With LDA, we obtain for α-SnO [No. 129] (+2% equibiaxial strain in (001), other strain components zero) a strain-induced change in total energy of 7.498 meV/atom and an average of the two in-plane principal stresses (tension taken as positive) of 3.769 GPa. Calculations on IrGdSi₃ [No. 107] with PBEsol yield a magnetization M of 1.38 μB per atom. With PBEsol, we obtain for ordered Hf₀.₅Ti₀.₅WSi₄ [No. 38] a D_calc of 7.854 g/cm^3, a nearest-neighbor distance averaged over all atoms of 2.518 Å, a lattice parameter along the a axis of 7.746 Å, a b lattice parameter of 3.431 Å, a c-axis length of 13.03 Å and a mean distance between the tungsten site and the 10 closest atoms of 2.640 Å. Calculations on ordered PbZr₀.₅Ti₀.₅O₃ [No. 99] (under an applied pressure of 2.5 GPa) with PET-OMat-S (machine-learned potential) yield a mean atomic volume of 13.7 Å³/atom. With PBE, we obtain for TaGe₂ [No. 139] (under an applied pressure of 9 GPa) a density of states N(E) averaged over approximately E_F ± 0.2 eV of 0.483 states/eV per atom. With PBEsol, we obtain for InAlSb2 [F-43m] a lattice parameter along the a axis of 12.67 Å, a D_calc of 5.033 g/cm^3, a nearest-neighbor distance averaged over all atoms of 2.712 Å and a min. NN distance for In of 2.762 Å. Calculations on Li₂As₃ [No. 12] with HSE06@PBE yield a calculated smallest valence-to-conduction band gap at the same k-point of 0.991 eV. With PBE+U, we obtain for VGdNaO₄ [No. 57] a lattice parameter along the a axis of 12.11 Å, a b lattice parameter of 5.504 Å and a c-axis length of 5.378 Å. With PBEsol, we obtain for NbCu₂LaBa₂O₈ [No. 123] a heat of formation of -2.47 eV per atom. With PBEsol, we obtain for In3GaAl3As7 [R3m] (remark: doubtful: the gap is so narrow that the bands may be crossed or inverted) a calculated VBM–CBM gap of 0.10 eV. Calculations on HfN [No. 225] (in the TiN lattice) with PBEsol yield a density of states N(E) averaged over approximately E_F ± 0.2 eV of 0.243 states/eV per atom, a mean Fermi speed of 12.85 10⁵ m/s, an arithmetic mean of the Voigt and Reuss shear moduli of 277.3 GPa, a Hill Young's modulus E_H of 726.5 GPa, a c11 of 1462 GPa and a c12 of 223.9 GPa. Experimentally, unstrained HfN (rock salt, Fm-3m) has a shear modulus of 174 GPa and a Young's modulus of 411 GPa. With HSE06@PBE, we obtain for ZnSe [No. 186] (in the ZnS lattice) a calculated smallest valence-to-conduction band gap at the same k-point of 2.925 eV. Experimentally, unstrained ZnSe (zincblende, F-43m) has a band gap of 2.82 eV (direct). With vdW-DF-cx, we obtain for HfTaTi2O8 [Pmmm] (remark: doubtful: it includes the strain energy of another functional's geometry) a heat of formation of -3.27 eV per atom. Calculations on AlRuTi₂ [No. 123] with PBE yield a ρλ figure of merit for basal-plane transport of 9.664 10⁻¹⁶ Ω m² and a ρλ product along [001] of 15.67 10⁻¹⁶ Ω m². With r2SCAN, we obtain for a 2D sheet of ordered W₀.₅Mo₀.₅Te₂ (uniaxial strain ε_xx = +1%, x ∥ shortest lattice vector) a strain-induced change in total energy of 0.902 meV/atom and a 2D uniaxial stress σ (positive in tension) of 0.801 N/m. Calculations on theta-Ni₂Si with PET-OMat-S (machine-learned potential) yield a mean atomic volume of 10.9 Å³/atom. Measurements on Ni2Si (P63/mmc) find a volume of 10.22 Å³/atom (diffraction).